zinc-blende SiGe (space group F-43m), (110) surface, 15.8 Å film, hydrogen-capped by LDA -> electron affinity 3.74 eV
Ga2O3, (100) film, about 12 Å thick, with In for the outermost Ga by RPBE+D3 -> electron affinity 4.47 eV
SnGeTe2 (space group Cm), (010) surface, 6.4 Å film by PET-OMat-S (machine-learned potential) -> surface energy 0.33 J/m²
rhombohedral MgAl (space group R-3m), (10-10) surface plane, slab thickness = 8.8 Å by r2SCAN -> work function 3.83 eV
orthorhombic Mo3FeCo2B3 (space group Amm2) by MACE-MPA-0 (machine-learned potential) -> shear modulus (Hill average) 125.3 GPa, Young's modulus (Hill average) 331.4 GPa, highest zone-centre vibration of the computed cell 521.5 cm⁻¹, energy of mixing from MoFeB and MoCoB in the P-62m structure -6.019 meV/atom, Poisson's ratio (Hill average) 0.323, longitudinal speed of sound in a polycrystal 7.310 km/s
RuSe2 (space group Pa-3) by PBE -> computed band gap 0.17 eV [measured: band gap = 0.9 eV]
Sr2CuO4 (space group I4/mmm), (001) surface, 18.3 Å film by PBEsol -> work function 3.82 eV
cubic Sn3PbSe4 (space group Pm-3m) by TPSS -> volume 28.1 Å³ per atom
monoclinic ordered TiGe0.5Si1.5 (space group C2), (100) surface plane, slab thickness = 8.4 Å by PBEsol -> surface energy 1.93 J/m²
trigonal SnSSe (space group P3m1), 2D form, 3-layer-thick film by PBE0@PBE -> computed band gap 2.06 eV [measured: SnSSe (alloy, P-3m1): band gap = 1.59 eV (nanostructure, diffuse reflectance)]
monoclinic Mg2Be4P3N (space group Cm), (010) surface plane, slab thickness = 3.5 Å by HSE06@PBE -> electron affinity 2.63 eV
CsAlS2 (space group C2/c) by SevenNet-l3i5 (machine-learned potential) -> volume 32.7 Å³ per atom
cubic ordered YZn0.5Hg0.5 (space group Fm-3m) by PET-OMat-S (machine-learned potential) -> energy of mixing from YZn and YHg in the Pm-3m structure 18.37 meV/atom
hexagonal CdZn2Te3 (space group P63mc), Al-for-Zn substitution (AlZn) (site 1 of 2), site fraction 1/12 by r2SCAN (remark: doubtful) -> substitution energy 1.20 eV
monoclinic GST (space group Cm) by PBEsol -> lattice constant a 13.34 Å, lattice constant b 5.980 Å, lattice constant c 9.418 Å, density 6.364 g/cm³, mean distance to the nearest neighbour 2.847 Å, β of the conventional cell 134.5 ° [measured: Ge2Sb2Te5 (trigonal, P-3m1): density = 6.441 g/cm³ (X-ray density)]
tungsten disilicide, slab cut parallel to the (001) plane, with a thickness of about 8 Å by PBE -> work function 4.52 eV
Na2MgPb (space group P63/mmc), (10-10) surface, 4.5 Å film by PBE -> surface energy 0.41 J/m²
ferroelectric lithium tantalate, (11-20) surface plane, slab thickness = 5.1 Å by PBEsol -> surface energy 1.11 J/m²
CdZn2O3 (space group P3m1), (11-20) surface, 5.1 Å film by PBE -> electron affinity 4.57 eV
tetragonal lanthanum nickel borocarbide (space group I4/mmm), (100) surface plane, slab thickness = 5.7 Å by r²SCAN+rVV10 (remark: doubtful: it includes the strain energy of another functional's geometry) -> surface energy 2.08 J/m²
tiemannite (mercury selenide) by revPBE -> volume 31.9 Å³ per atom [measured: volume = 28.15 Å³/atom (diffraction)]
cubic perovskite BiAlO3 (space group Pm-3m) by r2SCAN -> lattice constant a 3.757 Å, density 8.891 g/cm³, mean distance to the nearest neighbour 2.034 Å, mean distance from Bi to its 12 nearest neighbours 2.657 Å [measured: BiAlO3 (perovskite, R3c): density = 8.201 g/cm³ (from unit-cell volume)]
orthorhombic boron nitride (space group Fmm2), 2D form, 2-layer-thick film by rev-vdW-DF2 -> lowest optical phonon at the zone centre (negative if imaginary) -29.91 cm⁻¹
Co3Cu2 (space group C2/m) by SevenNet-l3i5 (machine-learned potential) -> shear modulus (Hill average) 77.89 GPa, Young's modulus (Hill average) 211.2 GPa, Poisson's ratio (Hill average) 0.356, longitudinal speed of sound in a polycrystal 6.169 km/s, transverse speed of sound in a polycrystal 2.918 km/s, elastic Debye temperature 439.1 K
rhombohedral CaSiGe (space group R3m), (11-20) surface plane, slab thickness = 7.8 Å by r2SCAN -> computed band gap 0.00 eV
orthorhombic antimony trisulfide (space group Pnma), 2D form, layer count 1 by PBE+D3 -> ionization potential 5.69 eV
pyrite-type SiAs2 (space group Pa-3), Te substituting for As, 1 in 16 by PBE+D3(BJ) -> density of states within about 0.4 eV of the Fermi level 0.225 states/eV per atom
cubic TaCo2Ag (space group Fm-3m) by PBE (remark: doubtful) -> density of states within about 0.2 eV of the Fermi level 0.407 states/eV per atom
chalcopyrite cadmium germanium arsenide by r2SCAN -> lattice constant a 5.984 Å, lattice constant c 11.31 Å, density 5.494 g/cm³, mean distance to the nearest neighbour 2.498 Å, mean distance from Cd to its 4 nearest neighbours 2.649 Å [measured: a = 5.943, c = 11.217 Å (tetragonal), density = 5.6 g/cm³ (crystalline state)]
GaF3 (space group R-3c), (10-10) surface, 4.3 Å film by HSE06@PBE -> ionization potential 11.81 eV
tetragonal Ti2Cu (space group I4/mmm) by optB88-vdW -> density of states within about 0.4 eV of the Fermi level 0.853 states/eV per atom
LiLaSb2 (space group P4/nmm) by RPBE (remark: doubtful) -> density of states within about 0.4 eV of the Fermi level 0.243 states/eV per atom